Simulation summary

## cubic zinc monosulfide
GW (G0W0@PBE) results
calculated band gap: 3.39 eV
measured: band gap = 3.68 eV (zincblende, 300 K)

## BaPbF4 (P4/mmm)
GLLB-SC results
calculated band gap: 7.11 eV

## w-boron nitride (P63mc), applied [1-100]–[0001] shear of +4.5%
HSE03 results
calculated band gap: 6.17 eV
measured: unstrained BN (hexagonal layered, P63/mmc): band gap = 6.08 eV (two-photon excitation spectroscopy)

## GaAlN2 (P3m1), -1% biaxial strain in the (11-20) plane
HSE06@PBE results
calculated band gap: 4.29 eV

## PbGaSiH (P3m1)
DFT (r2SCAN) results
remark: doubtful: it relaxed to a cell whose proportions differ from the given one's by over 8%
calculated band gap: 0.00 eV

## TiSiC2 (P-4m2), +2% biaxial strain in the (110) plane
GW (G0W0@PBE) results
remark: doubtful: the step to a band edge, which was taken from another method's bands, may not hold here
calculated band gap: 0.99 eV

## C (Fd-3m), at 4 GPa
DFT-PBEsol results
calculated band gap: 4.04 eV
measured: C (diamond, Fd-3m) at ambient pressure: band gap = 5.4 eV (0 K)

## hexagonal lanthanum sesquioxide (P-3m1)
WC results
calculated band gap: 3.77 eV
measured: band gap = 5.7 eV

## ScInN2 (P4/mmm), applied [001]–[110] shear of +1.2%
GW (G0W0@PBE) results
calculated band gap: 1.18 eV

## Li2CuP (P63/mmc)
rSCAN results
calculated band gap: 0.00 eV

## Ca3NSb (Pm-3m), same cell size and shape as Ca3NBi
HSE06@PBE results
calculated band gap: 1.35 eV

## ZnO (F-43m), at 3 GPa
DFT-PBE results
calculated band gap: 0.72 eV
measured: ZnO (zinc blende, F-43m) at ambient pressure: band gap = 3.27 eV

## AgCuRu (P3m1)
DFT (LDA) results
calculated band gap: 0.00 eV

## Mg2AgRh (Fm-3m)
MS2 results
calculated band gap: 0.00 eV

## sphalerite-type cadmium(II) telluride, (001) plane strained biaxially by +1.5%
GW (G0W0@PBE) results
calculated band gap: 1.27 eV
measured: unstrained CdTe (zinc blende, F-43m): band gap = 1.5 eV

## AuCd (P63/mmc), same cell size and shape as AuSn
RPBE results
calculated band gap: 0.00 eV

## Li2O (Fm-3m)
PBE0@PBE results
calculated band gap: 7.36 eV
measured: band gap = 8.0 eV (single crystal)

## InB3N4 (P-43m)
HSE06@PBE results
calculated band gap: 4.70 eV

## Sr3La (Pm-3m)
DFT (LDA) results
calculated band gap: 0.00 eV

## Al2AsSb (P-4m2)
GW (G0W0@PBE) results
calculated band gap: 1.30 eV

## NaInS2 (R-3m)
revTPSS results
calculated band gap: 2.05 eV
measured: band gap = 2.3 eV

## calcium carbodiimide (R-3m)
HSE06@PBE results
calculated band gap: 4.86 eV

## YGaN2 (P-4m2), at 5 GPa
GW (G0W0@LDA) results
calculated band gap: 1.40 eV

## HfNiGe (F-43m), (001) plane strained biaxially by -2.4%
GW (G0W0@PBEsol) results
calculated band gap: 1.03 eV

## MgCdS2 (P3m1), [0001] axis strained uniaxially by -1.5%
PBE0@PBE results
calculated band gap: 3.73 eV

## cubic trilithium antimonide, [110] axis strained uniaxially by +1.6%
PBEsol+D3 results
calculated band gap: 0.60 eV
measured: unstrained Li3Sb (β, Fm-3m): band gap = 1.25 eV

## fluorite-type strontium dibromide
DFT-PBE results
calculated band gap: 4.31 eV

## AgIn (P3m1)
DFT-PBEsol results
calculated band gap: 0.00 eV

## D022 tantalum trialuminide, at 3 GPa
AM05 results
calculated band gap: 0.00 eV
measured: TaAl3 (I4/mmm) at ambient pressure: band gap = 0 eV (metallic, no gap)

## NiB (Cmcm), +3% biaxial strain in the (001) plane
LDA (VWN) results
calculated band gap: 0.00 eV
measured: unstrained NiB (Cmcm): band gap = 0 eV (metallic, no gap)

## antifluorite disodium telluride
DFT (LDA) results
calculated band gap: 1.95 eV

## antiperovskite Ca3GeN
DFT-PBE results
calculated band gap: 0.00 eV